Task: estimate the MEAM (force field) result for the (001) surface of Co [Fd-3m] (7.5 Å film).
Answer: surface energy γ 2.06 J/m^2
In the lab, Co (Fm-3m) shows a mean surface energy of 2.282 J/m² (high temperature, near melting point).

Task: estimate the revPBE result for Mg(Al) (site 2 of 2) in Ga2AlN3 [Cm, #8] (Mg doping level: 25%).
Answer: calculated max. energy gap near EF 2.590 eV and calculated highest occupied to lowest unoccupied eigenvalue gap 0.000 eV
When Ga2AlN3 (alloy, P63mc) is measured, the band gap is 4.09 eV (film, photoluminescence peak).

Task: estimate the DFT-PBEsol result for In(Na) in NaSn5 [P-421m, #113] (substitution level 1/4).
Answer: energy of substitution 0.80 eV

Task: estimate the revPBE+D3(BJ) result for the (110) cubic lutetium dihydride surface (7.1 Å thick film).
Answer: vacuum work function 1.81 eV

Task: estimate the PBE+D3(BJ) result for the (11-20) surface of GaAlAsBi [R3m] (6.5 Å film) (remark: doubtful).
Answer: density of states N(E) averaged over approximately EF ± 0.2 eV 0.115 states/eV per atom

Task: estimate the DFT-PBE result for potassium metaantimonate [R-3, #148].
Answer: lattice parameter along the a axis 5.480 angstrom and unit cell dimension c 18.59 angstrom
As measured, it has a = 5.361, c = 18.211 Å (diffraction).

Q: What does DFT-r2SCAN give for the (100) surface of PtPdSi [I-4m2] (10.1 Å film)?
A: The density of states N(E) averaged over approximately EF ± 0.2 eV is 0.328 states/eV per atom.

Task: estimate the DFT-PBE result for the (11-20) cesium hexafluorobismuthate surface [R-3, #148] (12.0 Å thick film) (remark: doubtful: it includes the strain energy of another functional's geometry).
Answer: surface energy γ 0.07 J/m^2

Q: What does DFT-PBEsol give for In3AsSb2 [I-4m2]?
A: The calculated highest occupied to lowest unoccupied eigenvalue gap is 0.000 eV.

Q: What does MACE-MPA-0 (machine-learned potential) give for NaLi3Cu4O4 [Imm2]?
A: The bulk modulus B is 57 GPa.

Q: What does r2SCAN+rVV10 give for the (11-20) surface of δ-WN [P-6m2] (7.2 Å film)?
A: The vacuum work function is 4.66 eV.
As measured, WN (phase not stated) has a work function of 5 eV (capacitor top electrode material).

Task: estimate the DFT-PBEsol result for Ge(Co)[0] in CoNiGe4 [R-3m, #166] (24-atom simulation cell, with respect to the elemental phases).
Answer: E_form 2.19 eV